First-principles data

| Crystal | Space group | Case | experiment | Method | Remark | Incompressibility [GPa] |
|---|---|---|---|---|---|---|
| Zr₃La₄O₁₂ | R3̄, No. 148 | - | - | MACE-MPA-0 (machine-learned potential) | - | 136 |
| rocksalt baria | Fm3̄m, No. 225 | - | bulk modulus 70.7 GPa (298 K, adiabatic) | PET-OMAD-S (machine-learned potential) | - | 73 |
| GeSi2O6 | C2 | on the lattice of SnSi2O6 | - | PET-OMAD-S (machine-learned potential) | - | 26 |
| rocksalt tin(II) selenide | - | - | SnSe (Pnma): bulk modulus 31 GPa (isothermal) | rev-vdW-DF2 | - | 52 |
| HgSe₂ | Pa3̄, No. 205 | - | - | PET-OMAD-S (machine-learned potential) | - | 50 |
| Cd₆S₂SeTe₃ | Cm, No. 8 | - | - | Stillinger-Weber (force field) | - | 49 |
| Li₂BaSe₂ | I4/mmm, No. 139 | - | - | WC | - | 42 |
| V₃ZrN₄ | Pm3̄m, No. 221 | - | - | r2SCAN meta-GGA | - | 301 |
| WLa₂S₆ | R3̄, No. 148 | - | - | PET-OMAD-S (machine-learned potential) | - | 29 |
| Al₃PAs₂ | Cm, No. 8 | - | - | GFN1-xTB (tight binding) | - | 69 |
| Hf₂CaSrO₆ | Cmmm, No. 65 | - | - | r2SCAN+D3(BJ)-ATM | - | 169 |
| Mg₃SeTe₂ | P3m1, No. 156 | - | - | DFT (PBEsol) | - | 39 |
| Hf8C3N3 | C2/m | - | - | PET-OMAD-S (machine-learned potential) | - | 205 |
| InB₃Sb₄ | P4̄3m, No. 215 | - | - | RPBE+D3 | - | 75 |
| epsilon-zirconium(II) hydride | I4/mmm, No. 139 | - | bulk modulus 125 GPa | r2SCAN meta-GGA | - | 139 |
| FeAgRb₄F₈ | C2/m, No. 12 | - | - | SevenNet-l3i5 (machine-learned potential) | not the ground state | 27 |
| ordered Sc₀.₅Ga₀.₅N | R3̄m, No. 166 | - | - | MACE-MPA-0 (machine-learned potential) | - | 207 |
| alpha-aluminium | - | - | bulk modulus 70 GPa (approximate) | EAM (force field) | - | 78 |
| MoNb₂Zr₂C₅ | R3̄m, No. 166 | - | - | PET-OMat-S (machine-learned potential) | - | 260 |
| LiMgPdSn | F-43m | - | - | DFT (PBE) | - | 75 |
| CdPb₃SeTe₃ | Pmmm, No. 47 | - | - | PET-OMat-S (machine-learned potential) | - | 41 |
| simple cubic elemental bismuth | Pm3̄m, No. 221 | - | Bi (R-3m): bulk modulus 31.5 GPa (300 K) | DFT (PBEsol) | - | 54 |
| AgSbSeTe | P3m1, No. 156 | - | - | SevenNet-l3i5 (machine-learned potential) | - | 54 |
| HgCd₂S₂Se | P3m1, No. 156 | - | - | Stillinger-Weber (force field) | - | 61 |